DFT results

r²SCAN0 predicts that L12 Pd<sub>3</sub>Fe has a formation energy per atom of -0.35 eV atom⁻¹. In the lab, Pd3Fe (Pm-3m) shows a formation enthalpy of -63.99 kJ/mol (high-temperature direct synthesis calorimetry).

PBE+D3 gives alpha-Sn [Fd-3m] a length of lattice vector a of 6.572 angstrom. When it is measured, a = 6.491 Å (diamond cubic, phase stable below 13.2 C).

B3LYP gives In<sub>2</sub>La<sub>2</sub>BaS<sub>7</sub> [Pbam, No. 55] a calculated band-gap energy of 2.68 eV.

MS2 gives SnZnLi<sub>2</sub>Se<sub>4</sub> [Pc, No. 7] a calculated direct gap E<sub>g</sub>^dir of 1.95 eV. In experiments on it, the band gap is 2.0 eV (powder, diffuse reflectance).

revPBE gives rock-salt CsH [Fm-3m] a bulk modulus B of 8 GPa. When it is measured, the bulk modulus is 8 GPa (powder, high-pressure X-ray diffraction).

r²SCAN0 gives iron trigallide [P4<sub>2</sub>/mnm, No. 136] a length of lattice vector a of 6.142 angstrom and a cell length c of 6.413 angstrom. Measurements on FeGa3 (P42/mnm) find a = 6.267, c = 6.56 Å (tetragonal, powder XRD).

HSEsol predicts that hexagonal niobium disilicide has an atomic volume of 14.2 Å³ per atom. As measured, NbSi2 (P6222) has a volume of 14.60 Å³/atom (diffraction).

PBE0 predicts that orthorhombic YFeO3 [Pnma] has a length of lattice vector a of 5.582 angstrom, a b lattice parameter of 7.607 angstrom and a cell length c of 5.274 angstrom. Experimentally, it has a = 5.603, b = 7.641, c = 5.296 Å (powder XRD, on the paper's own axes).

evGW0 gives Tl4Nb2S11 [P-1] (on the r2SCAN+rVV10 structure) a calculated band-gap energy of 2.25 eV.

r²SCANh predicts that indium monoantimonide has a second-order elastic constant C<sub>33</sub> of 66.9 GPa, a second-order elastic constant C<sub>44</sub> of 31.3 GPa and a second-order elastic constant C<sub>66</sub> of 31.3 GPa. In experiments on it, the C44 is 30.2 GPa (cubic ZnS structure).

LAK predicts that monoclinic HfO2 [P21/c] has a length of lattice vector a of 5.157 angstrom, a b lattice parameter of 5.193 angstrom, a cell length c of 5.347 angstrom and a lattice angle β of 99.45 °. In the lab, it shows a = 5.117, b = 5.175, c = 5.291 Å (on the paper's own axes).

optB86b-vdW gives monoclinic Sn<sub>5</sub>Cu<sub>6</sub> an atomic volume of 17.9 Å³ per atom. Experimentally, it has a volume of 17.78 Å³/atom (diffraction).

r²SCAN0 predicts that alpha-tungsten(VI) chloride has a length of lattice vector a of 6.292 angstrom and a cell length c of 17.238 angstrom. Measurements on it find a = 6.088, c = 16.68 Å (α).

B3LYP gives Ir2S3 [Pbcn] a calculated band-gap energy of 2.13 eV.

revPBE+D3 gives Ti<sub>2</sub>Na<sub>2</sub>As<sub>2</sub>O [I4/mmm, No. 139] a sound velocity, longitudinal of 5.54 km s⁻¹, a transverse sound speed c<sub>T</sub> of 3.12 km s⁻¹ and a Debye characteristic temperature of 387 K.

vdW-DF-cx predicts that cadmium selenochromite spinel has a shear modulus (isotropic average) of 23.7 GPa, a Young's modulus (isotropic average) of 64.1 GPa, an isotropic Poisson's ratio of 0.354, a second-order elastic constant C<sub>11</sub> of 93.0 GPa, a second-order elastic constant C<sub>12</sub> of 63.5 GPa and a second-order elastic constant C<sub>13</sub> of 63.5 GPa.